Simulation summary

We ran DFT-PBEsol on B2 CsF and found that its ν (Hill average) is 0.344. Experimentally, CsF (NaCl structure, Fm-3m) has a Poisson's ratio of 0.323 (polycrystal, 298 K, Voigt-Reuss-Hill average of single-crystal constants, from single-crystal elastic constants).

We ran DFT-PBE on cubic SrHfO3 and found that its ν (Hill average) is 0.238, its longitudinal sound speed in the polycrystalline material is 6.330 km/s, its speed of sound (shear waves, polycrystal) is 3.713 km/s and its Debye temperature from elastic constants is 507.7 K. When SrHfO3 (orthorhombic perovskite, Pnma) is measured, the longitudinal speed of sound is 6118 m/s (ceramic, 298 K, 91% dense, ultrasonic pulse-echo), the transverse speed of sound is 3531 m/s (ceramic, 298 K, 91% dense, ultrasonic pulse-echo) and the Debye temperature is 490 K (ceramic, from elastic constants, 91% dense, ultrasonic pulse-echo).

We ran DFT-PBEsol on FeSi-type RuSi (space group P2_13) and found that its ν (Hill average) is 0.294, its longitudinal sound speed in the polycrystalline material is 6.749 km/s, its speed of sound (shear waves, polycrystal) is 3.646 km/s and its Debye temperature from elastic constants is 516.7 K.

When zinc-blende GaN (space group F-43m) is calculated with DFT-r2SCAN, the ν (Hill average) is 0.265, the empirically predicted hardness HV is 16.29 GPa, the longitudinal sound speed in the polycrystalline material is 7.446 km/s, the speed of sound (shear waves, polycrystal) is 4.213 km/s and the Debye temperature from elastic constants is 619.1 K. As measured, GaN (F-43m) has a Knoop hardness of 1830 kgf/mm² (zincblende). As measured, GaN (P63mc) has a Poisson's ratio of 0.23 (biaxial strain, survey of literature data, x-ray lattice strain), a longitudinal speed of sound of 7.799 km/s (single crystal, average of measured single-crystal elastic constants), a transverse speed of sound of 4.44 km/s (from the single-crystal elastic constants) and a Debye temperature of 600 K (298 K).

When rock-salt ScN (space group Fm-3m) is calculated with DFT-PBE, the ν (Hill average) is 0.191, the longitudinal sound speed in the polycrystalline material is 9.795 km/s, the speed of sound (shear waves, polycrystal) is 6.057 km/s and the Debye temperature from elastic constants is 880.3 K. As measured, it has a Debye temperature of 721 K.

When C (space group Fd-3m) is calculated with rVV10, the ν (Hill average) is 0.071, the empirically predicted hardness HV is 77.40 GPa, the longitudinal sound speed in the polycrystalline material is 17.89 km/s, the speed of sound (shear waves, polycrystal) is 12.16 km/s and the Debye temperature from elastic constants is 2203 K. Measurements on C (Fd-3m) find a Poisson's ratio of 0.07 (diamond, indenter), a Knoop hardness of 103 GPa (diamond), a longitudinal speed of sound of 18.1 km/s (diamond, 298 K), a transverse speed of sound of 12.35 km/s (295 K, Voigt-Reuss-Hill average of measured elastic constants) and a Debye temperature of 1840 K (diamond, approximate value).

When YPb3 (space group Pm-3m) is calculated with PW91, the ν (Hill average) is 0.413, the longitudinal sound speed in the polycrystalline material is 2.487 km/s, the speed of sound (shear waves, polycrystal) is 0.958 km/s and the Debye temperature from elastic constants is 105.2 K.

When diamond cubic Si (space group Fd-3m) is calculated with DFT-r2SCAN, the ν (Hill average) is 0.214, the empirically predicted hardness HV is 10.35 GPa, the longitudinal sound speed in the polycrystalline material is 9.026 km/s, the speed of sound (shear waves, polycrystal) is 5.446 km/s and the Debye temperature from elastic constants is 658.5 K. Experimentally, it has a Poisson's ratio of 0.22 (polycrystal, polysilicon), a Knoop hardness of 1150 kgf/mm² (diamond, 300 K), a longitudinal speed of sound of 9.04 km/s, a transverse speed of sound of 5.3 km/s (cubic) and a Debye temperature of 645 K (cubic, single crystal).

We ran DFT-r2SCAN on fcc Ag and found that its ν (Hill average) is 0.370, its longitudinal sound speed in the polycrystalline material is 3.732 km/s, its speed of sound (shear waves, polycrystal) is 1.696 km/s and its Debye temperature from elastic constants is 220.0 K. In experiments on it, the Poisson's ratio is 0.367 (fcc), the longitudinal speed of sound is 3700 m/s (298 K, approximate typical value), the transverse speed of sound is 1.66 km/s (polycrystal) and the Debye temperature is 225 K (bulk).

When galena (PbS) (space group Fm-3m) (initial structure: R3m) is calculated with PET-MAD-S 1.6 (machine-learned potential), the ν (Hill average) is 0.291, the longitudinal sound speed in the polycrystalline material is 3.545 km/s, the speed of sound (shear waves, polycrystal) is 1.924 km/s and the Debye temperature from elastic constants is 213.6 K. When it is measured, the Poisson's ratio is 0.28 (rock salt, ultrasonic sound velocity), the longitudinal speed of sound is 3460 m/s (NaCl type), the transverse speed of sound is 1900 m/s (300 K, ultrasonic pulse-echo) and the Debye temperature is 227 K (200 K, calorimetric).

We ran revPBE+D3(BJ) on cubic perovskite KPbBr3 (space group Pm-3m) and found that its ν (Hill average) is 0.318.

When zinc-blende GaAs (space group F-43m) is calculated with AM05, the ν (Hill average) is 0.234, the empirically predicted hardness HV is 6.618 GPa, the longitudinal sound speed in the polycrystalline material is 4.888 km/s, the speed of sound (shear waves, polycrystal) is 2.882 km/s and the Debye temperature from elastic constants is 335.5 K. When it is measured, the Poisson's ratio is 0.244 (isotropic average of measured elastic constants), the Knoop hardness is 7.35 GPa (Knoop microindentation), the longitudinal speed of sound is 5.24 km/s, the transverse speed of sound is 3.35 km/s (300 K) and the Debye temperature is 344 K (zincblende, 300 K).